Ga2SiSe (I-42d) (-1% biaxial strain in the (100) plane) was studied in r2SCAN+D3(BJ), where its direction-averaged optical dielectric constant equals 11.01 and its n_avg (long-wavelength limit, mean over directions) equals 3.318.
KBrI2 (P6_3/mmc) was studied in LDA, where its single-crystal elastic constant C11 equals 7.49 GPa, its single-crystal elastic constant C12 equals 8.71 GPa, its single-crystal elastic constant C13 equals 10.63 GPa, its single-crystal elastic constant C33 equals 28.22 GPa and its single-crystal elastic constant C44 equals 0.13 GPa.
Within HSE06, Pt4PdAu (P2/m) is found to have a mean atomic volume of 15.5 Å³ per atom.
Be2CuGaSe4 (I-42m) was studied in r2SCAN, where its mean atomic volume equals 19.4 Å³ per atom.
Ta2MoN3 (P-62c) was studied in r2SCAN+SOC, where its mean atomic volume equals 11.2 Å³ per atom.
In3WTe2 (I4/mmm) was studied in MACE-MPA-0 (machine-learned potential) (remark: without LO-TO splitting), where its maximum zone-center phonon frequency (no LO-TO splitting) equals 203 cm^-1.
Within PBEsol, ordered GeSe0.5Te0.5 (R3m) is found to have a calculated band gap of 0.16 eV.
Within HSE06, YSH (P63/mmc) (-1% biaxial strain in the (11-20) plane) is found to have a mean atomic volume of 14.8 Å³ per atom.
SrAl2C2 (P-3m1) was studied in r2SCAN, where its directional harmonic mean hole mass ⟨1/mh*⟩⁻¹ equals 0.458 m0.
TaVGa2 (Amm2) ((001) in-plane biaxial strain of -0.8%) was studied in PBEsol, where its near-Fermi-level density of states (DOS, window half-width ≈ 0.2 eV) equals 0.364 states/eV per atom, its average electron speed at the Fermi level equals 3.644 10⁵ m/s, its strain energy Es equals 1.680 meV/atom and its avg. in-plane stress (+ = tension) equals -2.155 GPa.
Within r2SCAN+D3(BJ)-ATM, Td-WSe2 is found to have a total energy per atom referenced to the 2H (trigonal prismatic) polymorph of 92.35 meV/atom.
Within PBEsol, ZnBr3 (C2) is found to have a density ρ of 3.875 g/cm^3, a mean NN distance of 2.425 Å, a cell parameter a of 11.73 Å, a unit cell dimension b of 5.826 Å, an angle between the a and c axes of the conventional cell of 122.4 degrees and a ⟨dNN⟩ (Zn site, 4-fold coordination) of 2.409 Å.
ScIn2AlN4 (Cmmm) (at 1.5 GPa) was studied in r2SCAN, where its calculated Eg (direct) equals 1.592 eV.
Within SG4, ordered BeGe0.5Si0.5P2 (I-4) is found to have a mean atomic volume of 16.7 Å³ per atom.
Mo4AlSiN2 (P-6m2) (same cell size and shape as Ti4AlSiN2) was studied in PBEsol, where its near-Fermi-level density of states (DOS, window half-width ≈ 0.2 eV) equals 0.891 states/eV per atom.
D1a MoNi4 ((001) in-plane biaxial strain of +3%) was studied in TM, where its calculated band gap equals 0.00 eV. In the lab, unstrained MoNi4 (I4/m) shows a band gap of 0 eV (metallic, no gap).